Computed values

At the DFT-r2SCAN level, PdPtBr6 (space group R-3) shows a V/N of 25.6 Å³/atom.
According to DFT-PBEsol, Mo2SiGe (space group Cmmm, no. 65) has a V/N of 14.7 Å³/atom.
Experiment gives CaB2O4 (Pccn) a volume of 10.35 Å³/atom (diffraction). At the DFT-PBEsol level, CaB2O4 (space group Cccm) shows a V/N of 9.5 Å³/atom.
At the rev-vdW-DF2 level, Ag2CdHfS2Te2 (space group Fmm2) shows a V/N of 29.1 Å³/atom.
According to DFT-PBEsol, C11b Cr2Al (space group I4/mmm) (-2% uniaxial strain along [100]) has a V/N of 12.1 Å³/atom.
In experiments on unstrained CuAlSe2 (I-42d), the volume is 21.54 Å³/atom (diffraction). At the DFT-HSE06 level, CuAlSe2 (space group P4_2/m, no. 84) (+0.75% equibiaxial strain in (001)) shows a V/N of 29.2 Å³/atom.
According to r2SCAN+D3(BJ)-ATM, TaV2MoP4 (space group Pmm2) has a V/N of 14.1 Å³/atom.
Experimentally, unstrained SiC (F-43m) has a volume of 10.35 Å³/atom (diffraction). According to DFT-r2SCAN, 3C-SiC (space group F-43m) (+1% biaxial strain in the (111) plane) has a V/N of 10.5 Å³/atom.
At the DFT-PBEsol level, CrPb4 (space group Im-3m, no. 229) (remark: not the ground state) shows a V/N of 28.4 Å³/atom.
At the DFT-r2SCAN level, CoNi3Cu2In2 (space group Fmmm, no. 69) shows a V/N of 13.1 Å³/atom.
At the DFT-r2SCAN level, YSc2In3Te6 (space group C2/m, no. 12) shows a V/N of 31.9 Å³/atom.
According to DFT-r2SCAN, GaInAsSb (space group P3m1, no. 156) has a V/N of 28.7 Å³/atom.